First-principles data

r2SCAN run on CaCu3Al4O12 [Im-3] finished: largest site-resolved magnetic moment = 0.08 Bohr magnetons, magnetization = 0.06 T, magnitude of the spin polarisation of the Fermi-level density of states = 83 %, energy of the lowest non-ferromagnetic order relative to the ferromagnetic state = 5.1 meV per magnetic atom
r²SCAN+rVV10 run on CsCrSbAs [I4/mmm] (remark: the magnetic order is undecided) finished: magnetic moment per atom = 0.88 Bohr magnetons per atom
r2SCAN run on MgV2H6 [I4/mmm] finished: largest site-resolved magnetic moment = 1.38 Bohr magnetons, magnetization = 0.00 T, magnitude of the spin polarisation of the Fermi-level density of states = 0.0 %, energy of the lowest non-ferromagnetic order relative to the ferromagnetic state = -193 meV per magnetic atom
r²SCAN+U run on Co2F7 [P-1] (remark: the magnetic order is undecided) finished: largest site-resolved magnetic moment = 3.27 Bohr magnetons, magnetization = 0.10 T, energy of the lowest non-ferromagnetic order relative to the ferromagnetic state = -131 meV per magnetic atom
r²SCAN+D4 run on ICl [P21/c] finished: calculated direct gap Eg^dir = 2.09 eV
PBEsol run on AgBiTe2 [P3m1] finished: crystal density = 7.47 g/cc; vs observed: AgBiTe2 (room-temperature phase, hexagonal): density = 8.3 g/cm³ (298 K, not thermodynamically stable, X-ray)
r2SCAN run on LiGa3 [Pm-3m] finished: crystal density = 5.61 g/cc, energy above the lowest-energy combination of other phases = 91 meV per atom, atomization energy per atom = 2.68 eV per atom, Fermi-level density of states = 0.28 per eV per atom
PBEsol run on Li2Fe3Ni9P7 [P-6] finished: crystal density = 6.46 g/cc, Fermi-level density of states = 0.55 per eV per atom
r²SCAN fit to orders, mean field run on Ba2Ag2NiO2Se2 [I4/mmm], transition: Néel finished: mean-field Néel temperature T_N from energy mapping = 394 K
PBE run on alpha-TeO2 [P41212] finished: calculated direct gap Eg^dir = 2.90 eV; vs observed: smallest direct gap = 3.79 eV (alpha-TeO2 (paratellurite), powder, diffuse reflectance spectroscopy)
r2SCAN run on delafossite CuFeO2 [R-3m] finished: crystal density = 5.55 g/cc, energy above the lowest-energy combination of other phases = 32 meV per atom, atomization energy per atom = 4.78 eV per atom; vs observed: density = 5.41 g/cm³ (delafossite, natural mineral)
r²SCAN+D4 run on IrSeBr [P21/m] finished: formation enthalpy = -0.34 eV per atom
HSE06 run on BiSbS3 [Pnma] finished: calculated energy gap = 1.71 eV
r²SCAN+rVV10 run on HgTiI3 [P-6c2] finished: magnetic moment per atom = 0.00 Bohr magnetons per atom
r²SCAN+U run on Na3V3O8 [P-3m1] finished: average volume per atom = 12.6 Å3/atom
r²SCAN+rVV10 run on Cs2InAsI6 [Fm-3m] finished: average volume per atom = 42.6 Å3/atom
DD-r²SCANH with spin-orbit coupling run on K3Sc2GaO6 [C2/m] finished: smallest vertical gap relative to the band gap Eg, both from DD-r2SCANH = 0.00 eV
PBE run on CaMnCuGe2 [I-4m2] finished: formation enthalpy = -0.33 eV per atom
HSE06 run on Ba2CuAlS4 [Fddd] finished: average volume per atom = 24.8 Å3/atom
r2SCAN run on YTh2Mg3 [P-3m1] finished: formation enthalpy = 0.01 eV per atom
PBE run on Sc3Ni4Si4 [Immm] finished: crystal density = 5.07 g/cc, energy above the lowest-energy combination of other phases = -4 meV per atom, atomization energy per atom = 5.36 eV per atom, Fermi-level density of states = 0.53 per eV per atom
HSEsol run on ThSbSe [P4/nmm] finished: average volume per atom = 25.9 Å3/atom
r2SCAN run on Th2Co15Ni2 [R-3m] finished: crystal density = 9.87 g/cc, energy above the lowest-energy combination of other phases = 18 meV per atom, atomization energy per atom = 4.92 eV per atom, Fermi-level density of states = 0.96 per eV per atom
r2SCAN run on SrAgGe [Imm2] finished: crystal density = 6.22 g/cc, atomization energy per atom = 3.35 eV per atom, Fermi-level density of states = 0.30 per eV per atom
r2SCAN run on V5IrBe2 [P-4m2] finished: average volume per atom = 12.1 Å3/atom
r²SCANh run on CsLuO2 [R-3m] finished: magnetic moment per atom = 0.00 Bohr magnetons per atom
r2SCAN run on LuWB4 [Cmmm] finished: crystal density = 10.84 g/cc, energy above the lowest-energy combination of other phases = 9 meV per atom, atomization energy per atom = 6.81 eV per atom, Fermi-level density of states = 0.05 per eV per atom
r²SCAN+U, with Eu²⁺ and U = 5 eV run on Li2EuSiSe4 [I-42m] finished: lowest empty 4f level in r2SCAN+U = 9.9 eV, r2SCAN+U energy of the highest occupied 4f state = -0.5 eV
r²SCAN+rVV10 run on Cs2EuCdSb2 [Pmc21] finished: average volume per atom = 36.1 Å3/atom
r2SCAN run on Mg2HfO4 [Imma] finished: crystal density = 5.90 g/cc, energy above the lowest-energy combination of other phases = 66 meV per atom, atomization energy per atom = 6.28 eV per atom
rev-vdW-DF2 run on BrCl3O [P21/m] finished: formation enthalpy = -0.01 eV per atom
r2SCAN run on Fe3Sb [Pm-3m] finished: crystal density = 8.40 g/cc, atomization energy per atom = 4.04 eV per atom, Fermi-level density of states = 0.48 per eV per atom